DFT-r2SCAN gives NbPtSSe3 in P3m1, no. 156 (remark: doubtful: it includes the strain energy of another functional's geometry) a formation energy of -0.73 eV per atom.
DFT-r2SCAN gives TiIrGa in P63/mmc, no. 194 a formation energy of -0.78 eV per atom.
r2SCAN+rVV10 predicts that RuPt4Ni3 in I4/mmm, no. 139 has a formation energy of -0.05 eV per atom.
SevenNet-0 (machine-learned potential) gives Co4Zn3Sn in I4/mmm, no. 139 a formation energy of -0.01 eV per atom.
DFT-r2SCAN predicts that CdZn2SSe2 in Imm2, no. 44 has a formation energy of -0.84 eV per atom.
DFT-PBEsol gives TiNi3 in P21/m, no. 11 a formation energy of -0.45 eV per atom. Experiment gives TiNi3 (P63/mmc) a formation enthalpy of -168.8 kJ/mol, or -0.4374 eV/atom (298 K, direct synthesis calorimetry).
DFT-PBEsol predicts that Hf2Ti2BiSb in I4mm, no. 107 has a formation energy of -0.38 eV per atom.
DFT-r2SCAN predicts that PdIn3Bi3 in I4mm, no. 107 has a formation energy of -0.02 eV per atom.
LAK gives SrAl2ZrO6 in R32, no. 155 a formation energy of -3.32 eV per atom.
r2SCAN+SOC predicts that Si3GeC4 in Cm, no. 8 (Cm ordering, 33% unlike pairs) (remark: doubtful: it includes the strain energy of another functional's geometry) has a formation energy of -0.18 eV per atom.
OFR2 gives Ca2Cr2O5 in P4/mmm, no. 123 (remark: not the ground state; doubtful: it includes the strain energy of another functional's geometry) a formation energy of -2.40 eV per atom.
DFT-HSE06 gives NaAlSe2 in I-42d, no. 122 a formation energy of -1.19 eV per atom.